Compound & Symmetry & System & Theory & Remark & Result & experiment \\
\hline
rutile germanium dioxide & P4_2/mnm, tetragonal & under +6.75% shear between [001] and [110] & HSE & doubtful: two programs disagree under PBEsol & calculated smallest direct gap 3.781 eV & unstrained GeO2 (rutile, P42/mnm): band gap = 4.68 eV (10 K, optical absorption) \\
L12 YAl3 & Pm-3m & - & GGA-PBEsol & - & density of states within about 0.2 eV of the Fermi level 0.305 states/eV per atom; mean Fermi velocity 8.114 10⁵ m/s; shear modulus (Hill average) 65.78 GPa; Young's modulus (Hill average) 155.5 GPa; elastic constant C11 165.6 GPa; elastic constant C12 39.61 GPa & - \\
cesium nitrite & Cm, monoclinic & - & r²SCAN & doubtful: two programs disagree under PBEsol & lattice constant a 7.525 Å; lattice constant b 5.852 Å & - \\
ordered Cs0.5Rb0.5MgP & P4mm, tetragonal & - & r²SCAN & without LO-TO splitting & highest zone-center phonon frequency 339 cm⁻¹ & - \\
AlIrZn2 & I-4m2 & - & r²SCAN & - & density 10.58 g/cm³; mean distance to the nearest neighbour 2.666 Å; lattice constant a 3.770 Å; lattice constant c 7.727 Å; mean distance from the Al site to its 12 nearest neighbours 2.688 Å & - \\
ordered Rb2S0.5Se0.5 & R-3m, rhombohedral & - & GGA-PBEsol & - & static dielectric constant 6 & - \\
ordered In0.6Al0.4P0.8Sb0.2 & Imm2, orthorhombic & uniaxial strain ∥ [100]: -1.6% & GGA-PBEsol & without LO-TO splitting & highest zone-center phonon frequency 408 cm⁻¹ & - \\
ScMo5 & C2/m, monoclinic & (001) biaxial strain, ε = -0.75% & HSE & - & volume 16 Å³ per atom & - \\
La2Ni3Ge & P-6m2, hexagonal & - & GGA-PBEsol & - & calculated band gap 0.0 eV & - \\
ordered Mg0.8Zn0.2O & R-3m, rhombohedral & under an applied pressure of 3 GPa & r²SCAN & - & calculated band gap 4.3 eV & - \\
Pt4AlGa3Ge4 & P-43m & - & GGA-PBEsol & - & density of states within about 0.4 eV of the Fermi level 0.349 states/eV per atom; highest zone-centre vibration of the computed cell 272.9 cm⁻¹; energy of mixing from PtGaGe and PtAlGe in the F-43m structure -0.936 meV/atom & - \\
CsRb2BiF6 & R3, rhombohedral & - & HISS+SOC & - & calculated band gap 6.3 eV & - \\